Q: What does DFT (r2SCAN) give for K4OBr2 [C2/m, no. 12]?
A: The average volume per atom is 29.4 A^3/atom.
When K4OBr2 (I4/mmm) is measured, the volume is 31.25 Å³/atom (diffraction).

Q: What does DFT (r2SCAN) give for LiBa2Au [P6_3/mmc, no. 194]?
A: The average volume per atom is 40.1 A^3/atom.

Task: estimate the DFT (r2SCAN) result for LiAgGe2Te3 [Cm, no. 8].
Answer: formation energy -0.24 eV atom⁻¹

Q: What does r2SCAN+rVV10 give for LiBe2F5 [C222_1, no. 20]?
A: The minimum optical vibrational frequency is 56 cm-1, the highest zone-centre phonon wavenumber with the longitudinal-optical (LO) correction is 963 cm-1, the total width of the hyperbolic bands is 185 cm-1 and the ω_min of the polar optical modes is 107 cm-1.

Task: estimate the r2SCAN+rVV10 result for ZrBr4 [I4/mmm].
Answer: magnetic moment per atom 0.00 μB per atom

Task: estimate the DFT (PBE) result for CaAcRh4 [F-43m].
Answer: average volume per atom 19.2 A^3/atom

Q: What does r2SCAN, an upper bound give for CeZr2O6 [Pca21]?
A: The polarisation reversal barrier is 5.8 meV per atom.

Task: estimate the DFT (r2SCAN) result for KSrF3 [R3c, no. 161].
Answer: low-frequency dielectric constant 5.9